Calculated properties

* Li (Im-3m), -1.5% biaxial strain in the (111) plane: DFT (PBEsol) density of states within about 0.2 eV of the Fermi energy 0.480 states/eV per atom, mean Fermi velocity ⟨vF⟩ 8.331 10⁵ m/s, direction-averaged Drude plasma frequency 6.765 eV, ħω_p,ab 6.795 eV, unscreened plasma frequency along c 6.706 eV, ρ0λ averaged over transport directions 9.277 10⁻¹⁶ Ω m² [expt.: unstrained Li (Im-3m): plasma energy 6.4 eV (Drude fit to optical data), plasma energy 6.4 eV (by fitting optical data)]
* NbMoGe4 (P4/mmm): RPBE density of states within about 0.2 eV of the Fermi energy 0.314 states/eV per atom
* TaNbCN (#156): WC density of states within about 0.2 eV of the Fermi energy 0.605 states/eV per atom, mean Fermi velocity ⟨vF⟩ 3.354 10⁵ m/s
* TaVC2 (R3m), on the lattice of TaSiC2: DFT (PBEsol) density of states within about 0.2 eV of the Fermi energy 0.512 states/eV per atom, mean Fermi velocity ⟨vF⟩ 3.569 10⁵ m/s, direction-averaged Drude plasma frequency 4.259 eV, ħω_p,ab 4.360 eV, unscreened plasma frequency along c 4.049 eV, ρ0λ averaged over transport directions 11.83 10⁻¹⁶ Ω m²
* yttrium hypocarbide electride (#166): DFT (r2SCAN) density of states within about 0.2 eV of the Fermi energy 0.772 states/eV per atom, mean Fermi velocity ⟨vF⟩ 2.289 10⁵ m/s, direction-averaged Drude plasma frequency 2.294 eV, ħω_p,ab 2.632 eV, ρ0λ averaged over transport directions 21.85 10⁻¹⁶ Ω m², ρ0λ within the basal plane 16.87 10⁻¹⁶ Ω m²
* TaTiMoP3 (#156): DFT (PBE) density of states within about 0.2 eV of the Fermi energy 0.408 states/eV per atom
* rock-salt NbC (Fm-3m), +1.6% biaxial strain in the (001) plane, other dimensions held: revPBE density of states within about 0.2 eV of the Fermi energy 0.391 states/eV per atom, mean Fermi velocity ⟨vF⟩ 7.723 10⁵ m/s, energy relative to the unstrained structure 12.24 meV atom⁻¹, mean in-plane normal stress in the tension-positive convention 10.73 GPa
* TiNbCN (#123): DFT (PBEsol) density of states within about 0.2 eV of the Fermi energy 0.363 states/eV per atom, mean Fermi velocity ⟨vF⟩ 7.518 10⁵ m/s, Hill shear modulus 199.1 GPa, Hill Young's modulus EH 491.4 GPa, elastic constant C11 556.0 GPa, elastic constant C12 236.3 GPa [expt.: TiNbCN (alloy, Fm-3m): Young's modulus 460 GPa (sound velocity)]
* TaTiC2 (#166): DFT-LDA density of states within about 0.2 eV of the Fermi energy 0.289 states/eV per atom, mean Fermi velocity ⟨vF⟩ 6.801 10⁵ m/s
* AlB2 (aluminium diboride) (#191): DFT (PBEsol) density of states within about 0.2 eV of the Fermi energy 0.124 states/eV per atom, direction-averaged Drude plasma frequency 9.040 eV, ħω_p,ab 8.361 eV, unscreened plasma frequency along c 10.26 eV, ρ0λ averaged over transport directions 9.002 10⁻¹⁶ Ω m², ρ0λ within the basal plane 10.82 10⁻¹⁶ Ω m²
* B2 rhodium aluminide, ε_[111] = -1%, uniaxial: WC density of states within about 0.2 eV of the Fermi energy 0.267 states/eV per atom, mean Fermi velocity ⟨vF⟩ 5.198 10⁵ m/s, energy relative to the unstrained structure 1.220 meV atom⁻¹, uniaxial stress (tension positive) -3.131 GPa
* BaAg2As2 (#139), cell parameters taken from BaPd2As2: DFT (r2SCAN) density of states within about 0.2 eV of the Fermi energy 0.258 states/eV per atom, direction-averaged Drude plasma frequency 2.656 eV, ħω_p,ab 2.624 eV, unscreened plasma frequency along c 2.719 eV, ρ0λ averaged over transport directions 36.64 10⁻¹⁶ Ω m², ρ0λ within the basal plane 40.58 10⁻¹⁶ Ω m²
* Ti2CuGa (#139), cell parameters taken from Ti2CuAl: DFT-LDA density of states within about 0.2 eV of the Fermi energy 1.158 states/eV per atom, mean Fermi velocity ⟨vF⟩ 3.404 10⁵ m/s, max. atomic spin moment ms 0.000 μB
* TaW (Pm-3m): DFT (r2SCAN) density of states within about 0.2 eV of the Fermi energy 0.707 states/eV per atom, mean Fermi velocity ⟨vF⟩ 6.949 10⁵ m/s, direction-averaged Drude plasma frequency 8.098 eV, ρ0λ averaged over transport directions 6.168 10⁻¹⁶ Ω m²
* NbW3 (P4/mmm): DFT-LDA density of states within about 0.2 eV of the Fermi energy 0.379 states/eV per atom, mean Fermi velocity ⟨vF⟩ 8.060 10⁵ m/s
* alpha-Zr (P63/mmc), at 3 GPa: DFT (r2SCAN) density of states within about 0.2 eV of the Fermi energy 0.825 states/eV per atom, mean Fermi velocity ⟨vF⟩ 3.847 10⁵ m/s